{"formula": "RhB", "sg": "Fm-3m", "xc": "r2SCAN", "V/N [Å³/atom]": 10}
{"formula": "LaTeI", "sg": "R-3m", "xc": "HSE06", "calculated direct band gap [eV]": 2.80}
{"formula": "GdYb2SnN", "sg": "P4/mmm", "xc": "r2SCAN", "mass density [g/cm^3]": 9.53, "formation energy ΔEcp relative to the most competing phases [meV per atom]": -25, "cohesive energy (E_coh) [eV/atom]": 4.44, "density of states at the Fermi level [per eV per atom]": 0.82}
{"formula": "Ca4MnO5", "sg": "P4/nmm", "xc": "r2SCAN+U", "mass density [g/cm^3]": 3.70, "formation energy ΔEcp relative to the most competing phases [meV per atom]": 13}
{"formula": "intermetallic Ti₂RhIrBi₂", "sg": "P4̄m2", "case": "compare: mixture", "xc": "LDA against the same mixture", "ΔE_LDA vs. competing-phase mixture [meV per atom]": 62}
{"formula": "ScBeSi", "sg": "P63/mmc", "xc": "r2SCAN", "shear modulus [GPa]": 90, "Young's modulus E [GPa]": 210}
{"formula": "spinel Li₂MnCl₄", "xc": "r2SCAN+U, at 300 K with vibrations", "finite-temperature volume V at 300 K (r²SCAN+U, vibrations included) [Å³/atom]": 21.38}
{"formula": "zirconium niobium nitride Zr₅Nb₁₁N₄", "sg": "P4mm", "xc": "r2SCAN", "total magnetic moment per atom [μ_B/atom]": 0.0}
{"formula": "scandium oxide fluoride (ScOF)", "sg": "Cmcm", "xc": "HSE06", "calculated direct band gap [eV]": 6.53}
{"formula": "europium(II) orthosilicate (Eu₂SiO₄)", "sg": "C2/m", "xc": "HSE06", "Heyd–Scuseria–Ernzerhof (HSE06) energy gap Eg [eV]": 2.16, "lab value": "Eu2SiO4 (P21/c): band gap = 2.5 eV (295 K, optical absorption edge)"}
{"formula": "ZrCo2Si5", "sg": "Cmmm", "xc": "PBE", "mass density [g/cm^3]": 5.12, "formation energy ΔEcp relative to the most competing phases [meV per atom]": 49, "cohesive energy (E_coh) [eV/atom]": 5.42, "density of states at the Fermi level [per eV per atom]": 0.35}
{"formula": "Fe2Cr3O12", "sg": "R32", "xc": "r2SCAN+U", "mass density [g/cm^3]": 2.87, "formation energy ΔEcp relative to the most competing phases [meV per atom]": 44}
{"formula": "Na₄OI₂", "sg": "I4/mmm", "xc": "r2SCAN", "total magnetic moment per atom [μ_B/atom]": 0.0}
{"formula": "B-Nb2O5", "sg": "C2/c", "xc": "r2SCAN", "mass density [g/cm^3]": 5.22, "formation energy ΔEcp relative to the most competing phases [meV per atom]": -75, "cohesive energy (E_coh) [eV/atom]": 6.76, "lab value": "density = 5.29 g/cm³ (B, X-ray); Nb2O5 (phase not stated): cohesive energy = 6.79 eV per atom"}
{"formula": "barium zirconium oxide Ba₄Zr₅O₁₄", "sg": "Cmmm", "xc": "diffusion Monte Carlo on cohesion (with LDA's fixed nodes, against r2SCAN)", "change in cohesive energy on going from DFT to diffusion QMC [eV/atom]": -0.01}
{"formula": "double perovskite Ba₂YBiO₆", "sg": "Fm3̄m", "xc": "DD-r2SCANH with spin-orbit coupling", "DD-r²SCANH Eg(min. direct) − Eg(fundamental) [eV]": 0.02}